DFT results

cubic Cu (Fm-3m, #225), +1.5% uniaxial strain along [001] | GFN1-xTB (tight binding) | strain energy Es 0.400 meV/atom | applied uniaxial stress (σ > 0 for tension) 0.601 GPa
tetragonal Co1 La1 Ru1 Si2 (I-4m2, #119) | PET-OMat-S (machine-learned potential) | isotropic shear modulus μ (Hill approximation) 74.58 GPa | Young's modulus (Voigt–Reuss–Hill average) 185.5 GPa | c11 234.6 GPa | c12 106.9 GPa | c13 75.67 GPa | c33 144.9 GPa
L12 Cu3Au (Pm-3m, #221) | r²SCAN | atomic volume 13 Å³ per atom [experiment: volume 13.08 Å³/atom (diffraction)]
trigonal Ir2 Pt1 Si2 (P-3m1, #164) | PBEsol | ρ 14.66 g/cc | average nearest-neighbor distance 2.416 Å | unit-cell parameter a 4.000 Å | average of the 6 shortest interatomic distances from the Pt site 2.566 Å
cubic Co1 Ge1 Ir1 Mn1 (F-43m, #216) | MS0 | magnetization M 1.2 Bohr magnetons per atom
tetragonal Ag1 La2 Li1 O2 Se2 (P-4m2, #115) | PBEsol | atomic volume 19 Å³ per atom
Co6PdNi5 (Immm) | r²SCAN | ρ 9.420 g/cc | average nearest-neighbor distance 2.438 Å | unit-cell parameter a 3.462 Å | lattice constant b 7.320 Å | cell length c 10.48 Å | average of the 12 shortest interatomic distances from the Pd site 2.549 Å
triclinic CH3F2NOS (P-1, #2), +1% biaxial strain in the (100) plane | rVV10 | strain energy Es 0.133 meV/atom | mean in-plane stress σ∥ (positive = tensile) 0.189 GPa
orthorhombic Mg1 Pb2 Se3 (Immm, #71), +2% biaxial strain in the (001) plane | PBEsol (remark: doubtful) | electron effective mass m* 0.18 m0
WTe2 (Cmce), on the lattice of MnTe2 | rev-vdW-DF2 | reflectivity R(λ = 589 nm) 38.45 % | refractive index n (λ = 589 nm) 2.489 | k at 589 nm 2.001 | refractive index n (λ = 193 nm) 1.679 | k at 193 nm 2.395
HfSn2S5Se (Cm) | HSE06 | calculated band gap 1.4 eV
tetragonal F4 La2 Se2 Sr1 (I4/mmm, #139) | PBEsol+D3 | electron effective mass m* 0.52 m0